First-principles data

Al2PSb [Pmc21] was studied in DFT-r2SCAN, where its a equals 4.102 Å, its b-axis length equals 7.115 Å, its c-axis length equals 6.753 Å, its mass density equals 3.483 g/cc, its average nearest-neighbor distance equals 2.453 Å and its min. P–1NN distance equals 2.382 Å.
Within DFT-HSE06, Ga5P4Sb [Imm2] (+0.5% biaxial strain in the (100) plane) is found to have an a of 3.944 Å, a b-axis length of 19.90 Å, a c-axis length of 5.619 Å, a mass density of 4.476 g/cc, an average nearest-neighbor distance of 2.399 Å and a min. Sb–1NN distance of 2.570 Å.
Au2Ag8InSb [C2/m] (at 10 GPa) was studied in DFT-r2SCAN, where its a equals 8.114 Å, its b-axis length equals 8.071 Å, its c-axis length equals 6.513 Å, its mass density equals 12.22 g/cc, its average nearest-neighbor distance equals 2.837 Å and its min. Au–1NN distance equals 2.861 Å.
Within DFT-HSE06, ScRhZn4 [F-43m] is found to have an a of 7.055 Å, a mass density of 7.744 g/cc, an average nearest-neighbor distance of 2.627 Å and an average distance between Zn and its 6 nearest neighbours of 2.494 Å.
MoCl6 [P-31m] (at 0.5 GPa) was studied in HSE06+D3, where its a equals 6.089 Å, its c-axis length equals 5.586 Å, its mass density equals 2.858 g/cc, its average nearest-neighbor distance equals 2.274 Å, its min. Mo–1NN distance equals 2.274 Å and its maximum first-shell bond length around molybdenum equals 2.274 Å.
TlPbRbBr6 [P312] (-0.75% biaxial strain in the (11-20) plane) was studied in DFT-r2SCAN, where its a equals 7.552 Å, its c-axis length equals 7.270 Å, its mass density equals 4.480 g/cc, its average nearest-neighbor distance equals 2.881 Å, its min. Tl–1NN distance equals 2.777 Å and its maximum first-shell bond length around thallium equals 2.782 Å.
PbHgF6 [R-3] was studied in DFT-r2SCAN (remark: doubtful: two programs disagree under PBEsol), where its a equals 5.296 Å and its c-axis length equals 15.80 Å.
AlYO3 perovskite (at 9 GPa) was studied in DFT-r2SCAN, where its a equals 5.239 Å, its b-axis length equals 7.288 Å, its c-axis length equals 5.123 Å, its mass density equals 5.566 g/cc, its average nearest-neighbor distance equals 1.946 Å and its min. Y–1NN distance equals 2.230 Å. In experiments on AlYO3 (Pnma), a = 5.33, b = 7.37, c = 5.18 Å (on the paper's own axes). In experiments on AlYO3 (orthorhombic, Pnma), the density is 5.35 g/cm³ (single crystal, undoped).